Task: estimate the DFT (r2SCAN) result for CaMg2Pd2 in #127.
Answer: ΔEf -0.6 eV atom⁻¹

Task: estimate the DFT (r2SCAN) result for La6NiAg in #139.
Answer: ΔEf -0.1 eV atom⁻¹

Task: estimate the r2SCAN+U result for Na3Cu(NO3)(P2O7)·3H2O in #11.
Answer: ΔEf -1.6 eV atom⁻¹

Q: What does DFT (r2SCAN) give for Sc2IrPdAl4 in #38?
A: The ΔEf is -0.9 eV atom⁻¹.

Q: What does DFT (r2SCAN) give for SrRhZnSn2 in #129?
A: The ΔEf is -0.6 eV atom⁻¹.

Q: What does DFT (r2SCAN) give for Ti5Ge3 in #193?
A: The ΔEf is -0.8 eV atom⁻¹.
Measurements on it find a formation enthalpy of -558 kJ/mol, or -0.723 eV per atom (give or take 0.052, by the third law with an estimated entropy, at 298 K, by Knudsen effusion mass spectrometry).

Q: What does r2SCAN+rVV10 give for Bi2SeCl2 in #12?
A: The ΔEf is -0.8 eV atom⁻¹.

Q: What does DFT (r2SCAN) give for Co2Zn in I4/mmm?
A: The ΔEf is 0.0 eV atom⁻¹.

Task: estimate the DFT (r2SCAN) result for ZrNiIn5 in P4/mmm.
Answer: ΔEf -0.2 eV atom⁻¹

Task: estimate the DFT (r2SCAN) result for Pb4Zr3TiO12 in #6.
Answer: ΔEf -2.7 eV atom⁻¹

Q: What does DFT (r2SCAN) give for Mg3Pt in #185?
A: The ΔEf is -0.6 eV atom⁻¹.
Measurements on it find a formation enthalpy of -215.6 kJ/mol (powder, 298 K, solution calorimetry).

Q: What does DFT (r2SCAN) give for Tl2CdF8 in #12?
A: The ΔEf is -2.1 eV atom⁻¹.

Q: What does r2SCAN+rVV10 give for CsInSnCl6 in #149?
A: The ΔEf is -1.6 eV atom⁻¹.

Q: What does r2SCAN+rVV10 give for Ra2CdSb2 in #72?
A: The ΔEf is -1.0 eV atom⁻¹.

Task: estimate the r2SCAN+rVV10 result for BaZnSn2Se6 in C2/c.
Answer: ΔEf -0.9 eV atom⁻¹

Q: What does DFT (r2SCAN) give for V3MoRu2 in #65?
A: The ΔEf is -0.3 eV atom⁻¹.

Task: estimate the DFT (r2SCAN) result for TiPd4Zn3 in #51.
Answer: ΔEf -0.6 eV atom⁻¹

Task: estimate the r2SCAN+rVV10 result for V(CN2)F in #63.
Answer: ΔEf -1.0 eV atom⁻¹

Q: What does DFT (r2SCAN) give for NbFe in #166?
A: The ΔEf is 0.0 eV atom⁻¹.

Q: What does DFT (r2SCAN) give for LaFeNi4 in #187?
A: The ΔEf is -0.2 eV atom⁻¹.
Experimentally, LaFeNi4 (CaCu5 type, P6/mmm) has a formation enthalpy of -129.7 kJ/mol (298 K, calorimetry).

Task: estimate the r2SCAN+rVV10 result for Cu(NO3)2·6H2O in P-1.
Answer: ΔEf -0.9 eV atom⁻¹
As measured, it has a formation enthalpy of -2110 kJ/mol for Cu(NO3)2(H2O)6, or -0.81 eV/atom (298.15 K).

Q: What does DFT (r2SCAN) give for Ti3NiPd2 in Cmmm?
A: The ΔEf is -0.5 eV atom⁻¹.

Q: What does DFT (r2SCAN) give for EuPdSi in P213?
A: The ΔEf is -0.9 eV atom⁻¹.

Task: estimate the DFT (r2SCAN) result for CaNiIr in Imma.
Answer: ΔEf -0.4 eV atom⁻¹